trigonal F1 Na2 O2 Rh1 (P-3m1, #164) / optB88-vdW / volume per atom: 11 Å³/atom
rhombohedral C1 Sc5 (R-3m, #166) / PET-OMAD-S (machine-learned potential) / E_form: -0.2 eV per atom
orthorhombic germanium dioxide (GeO2) (Ima2, #46), uniaxial strain ∥ [100]: +2%, transverse dimensions constant / DFT (r2SCAN) (remark: without LO-TO splitting) / highest optical phonon frequency at Γ: 985 1/cm; vs experimental value: unstrained GeO2 (rutile-type, P42/mnm): highest zone-centre phonon = 873 cm⁻¹ (300 K, micro-Raman spectroscopy)
monoclinic As1 Ru1 Se1 (P2_1/c, #14) / PET-OMat-S (machine-learned potential) / direction-averaged lattice contribution to the thermal conductivity at room temperature: 26.20 W/(m K) / average κL at room temperature (isotopically pure): 28.57 W/(m K)
monoclinic F1 Mg1 O4 Ru1 (C2/m, #12) / DFT (r2SCAN) / electronic density of states near the Fermi level (within about 0.4 eV): 0.342 states/eV per atom / spin polarisation of the electronic states near the Fermi level: 82.49 % / highest spin moment of any atom: 0.438 Bohr magnetons
rhombohedral bismuth selenide (R-3m, #166), uniaxial strain ∥ [0001]: -4.5%, transverse dimensions constant / HSE06+D3(BJ) / calculated lowest direct band-gap energy E_dir: 0.339 eV; vs experimental value: unstrained Bi2Se3 (tetradymite, R-3m): band gap = 0.27 eV (298 K)
rhombohedral Se1 Te4 Zn5 (R3m, #160) / r2SCAN+D3(BJ)-ATM / E_form: -0.6 eV per atom
tetragonal Br1 I1 K4 O1 (I4mm, #107) / TASK (remark: doubtful) / reciprocal of the direction-averaged inverse hole effective mass: 2.094 mₑ
tetragonal Ta2 Zr5 (I4/mmm, #139) / DFT (r2SCAN) (remark: without LO-TO splitting) / highest optical phonon frequency at Γ: 178 1/cm
Ti3TaNb2Mn3Ru3 (Cmm2) / AM05 (remark: doubtful: it includes the strain energy of another functional's geometry) / alloy formation enthalpy from the P4mm parent compounds TiNbMnRu and TiTaMnRu: 0.495 meV/atom
tetragonal Cd1 O4 Zn3 (P-4m2, #115), uniaxially strained by -1% along [001] / DFT (PBEsol) (remark: without LO-TO splitting) / highest optical phonon frequency at Γ: 518 1/cm
Y2BiO2 (I4/mmm), -2.4% biaxial strain in the (100) plane / SevenNet-l3i5 (machine-learned potential) / volume per atom: 20 Å³/atom
rhombohedral Ga3 In1 Sb5 Ti1 (R3m, #160) / TASK / calculated bandgap energy: 0.0 eV
tetragonal In1 Ta3 (P4/mmm, #123), (100) in-plane biaxial strain of -1.2% / MS2 / electronic density of states near the Fermi level (within about 0.2 eV): 0.565 states/eV per atom / average band velocity magnitude at EF: 3.615 10⁵ m/s / strain energy: 4.077 meV/atom / mean in-plane stress σ∥ (positive = tensile): -2.747 GPa
orthorhombic Ag1 Au1 In1 Pd1 (Pmmm, #47) / hybrid DFT (HSE06) / E_form: -0.4 eV per atom
hexagonal Ru3 Sb1 (P6_3/mmc, #194) / hybrid DFT (HSE06) / calculated bandgap energy: 0.0 eV
tetragonal barium orthosilicate (Ba2SiO4) (I4/mmm, #139) / DFT (r2SCAN) (remark: doubtful: two programs disagree under PBEsol) / min. optical phonon freq. at Γ (imag. as negative): -264.1 1/cm
trigonal Cd1 F6 Sc1 Tl1 (P312, #149) / r2SCANh / volume per atom: 18 Å³/atom
antiperovskite Lu3AlC (Pm-3m) / rev-vdW-DF2 / calculated bandgap energy: 0.0 eV
hexagonal scandium nitride (ScN) (P-6m2, #187) / hybrid DFT (HSE06) / calculated lowest direct band-gap energy E_dir: 0.893 eV; vs experimental value: ScN (rock-salt, Fm-3m): smallest direct gap = 2.1 eV
triclinic K1 S3 Sn1 (P-1, #2), (001) in-plane biaxial strain of -4.5% / hybrid DFT (HSE06) / calculated lowest direct band-gap energy E_dir: 2.594 eV
SnSi3 (Pmn21) / DFT (r2SCAN) / E_form: 0.1 eV per atom
TeAsCl (P3m1) / rVV10 / volume per atom: 28 Å³/atom
LaYIn2S6 (Pmn21) / DFT (PBEsol) / electron effective mass m*: 0.67 mₑ
rhombohedral Ba1 O3 Sb1 (R-3, #148) / BEEF-vdW / volume per atom: 16 Å³/atom
orthorhombic Mg1 O4 Sn3 (Amm2, #38) / DFT-LDA / calculated lowest direct band-gap energy E_dir: 2.066 eV
monoclinic Al1 Br1 Cu1 Ga1 S3 (Cm, #8) / DFT (r2SCAN) / maximum zone-centre vibrational frequency of the computational cell: 455.5 1/cm / alloy formation enthalpy from the Cm parent compounds CuGa2S3Br and CuAl2S3Br: -3.443 meV/atom
tetragonal Al2 Ga1 In1 Sb4 (I-4, #82) / mBEEF / reciprocal of the direction-averaged inverse hole effective mass: 0.131 mₑ / alloy formation enthalpy from the I-42m parent compounds InAl3Sb4 and InGa3Sb4: 2.675 meV/atom
tetragonal Si2 Sn1 (P4/nmm, #129) / DFT (r2SCAN) / electronic density of states near the Fermi level (within about 0.2 eV): 0.276 states/eV per atom
trigonal Ge1 Si4 Sn1 (P3m1, #156) / PBE0 / calculated bandgap energy: 1.4 eV
hexagonal N1 Sc1 Zr1 (P-6m2, #187), ε_biax = +1.5% in the (11-20) plane, all other strains zero / PET-MAD-S 1.6 (machine-learned potential) (remark: without LO-TO splitting) / highest optical phonon frequency at Γ: 534 1/cm
SrCaRhGa (R3m) / DFT (PBEsol) / volume per atom: 30 Å³/atom